C5 Hf8 (R-3m) was studied in SevenNet-l3i5 (machine-learned potential), where its lowest optical phonon at the zone centre (negative if imaginary) equals 104.6 cm⁻¹.

Within r2SCAN, zinc-blende BeO ((111) plane strained biaxially by -0.8%) is found to have an energy relative to the unstrained cell of 1.798 meV/atom and a mean in-plane stress, positive in tension of -4.734 GPa.

Within BLYP, Ba1 Hf1 O9 Si3 (P-6c2) ((0001) plane strained biaxially by +1.6%, remaining dimensions unchanged) is found to have a calculated band gap of 4.66 eV.

Within PBE+D3, Hg1 Mg1 S5 Zn3 (R3m) (remark: doubtful: the cell isn't fully relaxed) is found to have a calculated smallest direct gap of 0.982 eV.

Within PBE, Cd1 In4 Mg1 O8 (F-43m) (remark: doubtful) is found to have a hole mass (harmonic mean over directions) of 8.563 m_e.

TiSiO4 (Cmmm) (on the lattice of SnSiO4) was studied in r2SCAN, where its calculated band gap equals 1.40 eV.

Within PBEsol, Ga5 In1 P1 Sb5 (Pmm2) is found to have a lattice constant a of 4.282 Å, a lattice constant b of 4.284 Å, a lattice constant c of 18.23 Å, a density of 5.477 g/cm³ and a mean distance to the nearest neighbour of 2.603 Å.

Cd1 Ge1 O4 Zn1 (Imma) ((010) plane strained biaxially by +1%) was studied in revPBE+D3(BJ), where its calculated band gap equals 0.88 eV.

WC-type TaC (P-6m2) was studied in LDA, where its density of states within about 0.2 eV of the Fermi level equals 0.805 states/eV per atom and its mean Fermi velocity equals 3.774 10⁵ m/s.

Within r2SCAN, Cs2Te3 (Cmc21) is found to have a volume of 46.7 Å³/atom.

Within r2SCAN, Al6 As3 P1 Sb2 (P3m1) (at a pressure of 6 GPa) is found to have a mean electron mass of 0.35 m_e.

Within r2SCAN, a 2D sheet of Mo1 Te4 W1 is found to have a lowest optical phonon at the zone centre (negative if imaginary) of 74.23 cm⁻¹.

Hf2 K1 Lu1 O6 (Amm2) (at a pressure of 15 GPa) was studied in MACE-MPA-0 (machine-learned potential), where its volume equals 12.8 Å³/atom.

Within PBEsol, Fe1 Sb1 Se3 (R3) is found to have a lattice constant a of 6.732 Å, a lattice constant c of 16.87 Å, a density of 6.238 g/cm³, a mean distance to the nearest neighbour of 2.481 Å, a shortest distance from Se to its first shell of neighbours of 2.408 Å and a longest distance from Se to its first shell of neighbours of 2.850 Å.

A sheet of InSbTe3 was studied in PET-MAD-S 1.6 (machine-learned potential), where its energy of formation equals -0.26 eV/atom.

Co1 Ni1 Pt1 Si6 (P3m1) was studied in r2SCAN, where its energy of formation equals -0.41 eV/atom.

half-Heusler TiPdSn was studied in optB88-vdW, where its shear modulus (Hill average) equals 43.82 GPa, its Young's modulus (Hill average) equals 116.5 GPa, its elastic constant C11 equals 159.3 GPa, its elastic constant C12 equals 91.48 GPa and its elastic constant C44 equals 52.00 GPa.

Within r2SCAN, N3 Ti1 W2 (I4/mmm) is found to have a volume of 10.2 Å³/atom.

ferroelectric LiTaO3 (R3c) (-1.2% biaxial strain in the (11-20) plane) was studied in PBEsol, where its volume equals 10.3 Å³/atom. In the lab, unstrained LiTaO3 (R3c) shows a volume of 10.57 Å³/atom (293 K, diffraction).

Au3 Co3 Sn2 (R3m) (at a pressure of 4 GPa) was studied in LDA, where its volume equals 15.8 Å³/atom.

Within optB88-vdW, 1T-CrS2 is found to have a lowest optical phonon at the zone centre (negative if imaginary) of 185.7 cm⁻¹.

Within PBEsol, Co1 Hf1 Ni1 Si2 (I-4m2) is found to have a volume of 13.1 Å³/atom.

Within EAM (force field), alpha-Zr (P6_3/mmc) (+2.25% shear deformation between [0001] and [1-100]) is found to have a lowest optical phonon at the zone centre (negative if imaginary) of 88.86 cm⁻¹.

Co1 Mn1 Rh6 (P-6m2) (-1.2% strain applied along the [1-100] axis) was studied in PBE, where its density of states within about 0.2 eV of the Fermi level equals 1.407 states/eV per atom, its spin polarisation near the Fermi level equals -20.95 %, its largest spin moment on one atom equals 3.014 μB, its energy relative to the unstrained cell equals 1.941 meV/atom and its uniaxial stress, positive in tension equals -3.754 GPa.